DFT results

When a free-standing 2D crystal of TaRe2S5Se (uniaxial strain ε_yy = -1.2%, y in-plane and ⊥ shortest lattice vector) is calculated with DFT (PBE), the a is 3.235 Å, the b lattice parameter is 16.79 Å, the avg. NN distance r_NN is 2.413 Å, the separation of the outermost nuclei along the surface normal is 3.286 Å, the shortest Se–X distance (X in the first shell) is 2.539 Å and the distance from Se to its farthest first-shell neighbor is 2.542 Å.
When a sheet of ZrAsBr is calculated with DFT (PBE), the a is 3.836 Å, the avg. NN distance r_NN is 2.708 Å, the separation of the outermost nuclei along the surface normal is 3.258 Å, the shortest Zr–X distance (X in the first shell) is 2.612 Å and the distance from Zr to its farthest first-shell neighbor is 2.901 Å.
When GaB5N3P3 (P-6m2) (at 1 GPa) is calculated with rev-vdW-DF2, the a is 3.028 Å, the c-axis lattice parameter is 19.35 Å, the density is 2.795 g/cc, the avg. NN distance r_NN is 1.750 Å, the shortest Ga–X distance (X in the first shell) is 1.748 Å and the distance from Ga to its farthest first-shell neighbor is 1.748 Å.
We ran PBE+D3(BJ) on InGa3Se3S (P3m1) (-0.8% biaxial strain in the (0001) plane) and found that its a is 3.757 Å, its c-axis lattice parameter is 16.06 Å, its density is 5.014 g/cc, its avg. NN distance r_NN is 2.483 Å, its shortest S–X distance (X in the first shell) is 2.395 Å and its distance from S to its farthest first-shell neighbor is 2.395 Å.
We ran DFT (PBEsol) on Li2NbOsS6 (R-3) (under an applied pressure of 4 GPa) and found that its a is 5.983 Å, its c-axis lattice parameter is 15.66 Å, its density is 5.020 g/cc, its avg. NN distance r_NN is 2.338 Å, its shortest Nb–X distance (X in the first shell) is 2.399 Å and its distance from Nb to its farthest first-shell neighbor is 2.399 Å.
When SrPbTi2O6 (Pmm2) (+2.4% isotropic strain within the (100) plane) is calculated with DFT (PBEsol), the a is 3.833 Å, the b lattice parameter is 7.984 Å, the c-axis lattice parameter is 4.091 Å, the density is 6.452 g/cc, the avg. NN distance r_NN is 2.019 Å and the shortest Pb–X distance (X in the first shell) is 2.470 Å.
When Ga4Se3S (R3m) (-0.8% isotropic strain within the (0001) plane) is calculated with PBE+D3(BJ), the a is 3.699 Å, the c-axis lattice parameter is 47.33 Å, the density is 4.867 g/cc, the avg. NN distance r_NN is 2.430 Å, the shortest Se–X distance (X in the first shell) is 2.455 Å and the distance from Se to its farthest first-shell neighbor is 2.456 Å.
When lithium zinc thiophosphate (I-4) (-3% isotropic strain within the (001) plane) is calculated with DFT (PBEsol), the a is 5.552 Å, the c-axis lattice parameter is 9.233 Å, the density is 2.702 g/cc, the avg. NN distance r_NN is 2.136 Å, the shortest P–X distance (X in the first shell) is 2.051 Å and the distance from P to its farthest first-shell neighbor is 2.051 Å. In experiments on unstrained LiZnPS4 (I-4), a = 5.738, c = 8.914 Å (diffraction).